Calculated properties

* Hf3Zr2Ge3 (P63/mcm), Ta dopant on a Zr site, 1 of 8 replaced: PET-MAD-S 1.6 (machine-learned potential) substitution energy 0.54 eV
* Ni2Se3 (R-3): LDA (remark: doubtful: it includes the strain energy of another functional's geometry) formation energy per atom -0.23 eV atom⁻¹
* Hf2S3Se (Pm): r2SCAN+D3(BJ) theoretical bandgap energy 1.14 eV
* ScNi, (110) film, about 9 Å thick, with Pt for the outermost Ni: vdW-DF-C09 E_vac − E_F 3.35 eV
* WCo8 (I4/mmm): MACE-MPA-0 (machine-learned potential) VRH shear modulus G 115.6 GPa, isotropic Young's modulus in the Voigt–Reuss–Hill (VRH) scheme 294.9 GPa, c11 397.7 GPa, c12 89.69 GPa, c13 169.5 GPa, c33 320.8 GPa
* Ag4Cu(1 0 0) slab (I4/m), 9.5 Å thin film: HSE (remark: doubtful: it includes the strain energy of another functional's geometry) surface energy σ 0.99 J/m²
* HfZrNb2N4 (P-6m2), neutral Hf-on-Zr antisite defect, 32-atom supercell, referenced to the pure elements: GGA-PBEsol defect formation enthalpy ΔH_f 0.12 eV
* Bi2Si3O9 (P63/m), S dopant on an O site (next to 2 Si), 1 of 18 replaced: revTPSS theoretical max. energy gap near E_F 3.506 eV, theoretical HOMO-LUMO energy gap ΔE_HL 3.506 eV
* lithium tantalate (LiTaO3) (P-1): HSE theoretical max. energy gap near E_F 5.952 eV, theoretical HOMO-LUMO energy gap ΔE_HL 5.952 eV; vs measured: LiTaO3 (R3c): band gap = 4.71 eV (UV absorption edge)
* HfMnAu4 (P4/mmm), W substituting for Hf, 1 in 4: r²SCAN unit-cell parameter a 3.462 Å, c 8.738 Å, mean dopant-site bond length (CN = 10) 2.871 Å, volume change per atom -1.379 %
* Ag2TlAsS4(0 1 0) slab (I222), 16.9 Å thin film: r²SCAN (remark: doubtful: the cells may differ in a second way, such as a distortion that only some of them made, so their differences needn't come from the stated change) theoretical minimum vertical band gap 1.428 eV
* InPS2Se2 (P1), Bi dopant on a S site (site 1 of 2), 1 of 12 replaced: r2SCAN+D3(BJ) total spin magnetic moment of the cell 1 μ_B, highest spin magnetic moment among all atomic sites 0.310 μ_B
* Ca2AuO2Br (R-3m), (11-20) surface, 7.5 Å film: MGGAC ionization potential 4.61 eV
* Ir6NiGa5 (Immm): GGA-PBEsol magnetic moment per atom 0.07 μ_B/atom
* Sc2Ga3AlN6 (C2/m): HISS+SOC theoretical minimum vertical band gap 3.586 eV
* Ba2As (Pnma), neutral vacancy on the Ba sublattice (9-fold site), arsenic-rich, 24 atoms/cell: GGA-PBEsol defect formation enthalpy ΔH_f -0.61 eV
* hexagonal magnesium diboride, F dopant on a B site, 1 of 48 replaced: r²SCAN substitution energy -1.62 eV
* SrMg2Ti2O7 (Cm): r2SCANh theoretical bandgap energy 2.25 eV
* Hf4GeSi (I422): r²SCAN D(E) averaged from about 0.4 eV below to about 0.4 eV above E_F 0.390 states/eV per atom
* Cu3P (P63cm): r²SCAN D(E) averaged from about 0.4 eV below to about 0.4 eV above E_F 0.130 states/eV per atom
* dihafnium nitride (Hf2N) (P-3m1), (10-10) surface, 13.9 Å thin film: HSE E_vac − E_F 3.54 eV
* CrMnAl2(1 1 0) slab (P4mm), 4.1 Å thin film: HSEsol D(E) averaged from about 0.2 eV below to about 0.2 eV above E_F 0.387 states/eV per atom, spin polarisation of the electronic states near the Fermi level -2.77 %, highest spin magnetic moment among all atomic sites 3.954 μ_B
* Cs2Li3I5 (C2/m), (010) surface, 7.0 Å film: HSE03+SOC ionization potential 5.69 eV
* ScPdNi4 (F-43m), neutral Pd-on-Ni antisite defect, 24-atom supercell: r²SCAN D(E) averaged from about 0.4 eV below to about 0.4 eV above E_F 1.109 states/eV per atom
* Pd5Sn(1 0 0) slab (C2/m), 16.5 Å thin film: r²SCAN surface energy σ 1.59 J/m²
* Ru2Rh3Pt4(1 0 0) slab (C2/m), 16.4 Å thin film: PET-MAD-S 1.6 (machine-learned potential) surface energy σ 2.80 J/m²
* La3AgN (Cmcm), neutral La vacancy (14-fold site), 30-atom cell, from the pure elements: vdW-DF2 (remark: doubtful: it includes the strain energy of another functional's geometry) defect formation enthalpy ΔH_f 0.90 eV
* KLiZnO2 (C2/m), (110) surface, 9.4 Å film: r²SCAN electron affinity χ 1.66 eV
* La3FeAl3Si2(10-10) slab (P-62m), 12.2 Å thin film: GGA-PBEsol theoretical bandgap energy 0.00 eV
* Au4Cu4Ge (I4/mmm), (001) surface, 3.8 Å film: rev-vdW-DF2 (remark: doubtful) D(E) averaged from about 0.2 eV below to about 0.2 eV above E_F 0.444 states/eV per atom
* D022 TaAl3 (I4/mmm), Au substituting for Ta, 1 in 9: LDA D(E) averaged from about 0.4 eV below to about 0.4 eV above E_F 0.235 states/eV per atom
* Ba8ZnGa2(1 1 0) slab (C2/m), 11.0 Å thin film: r²SCAN D(E) averaged from about 0.2 eV below to about 0.2 eV above E_F 1.029 states/eV per atom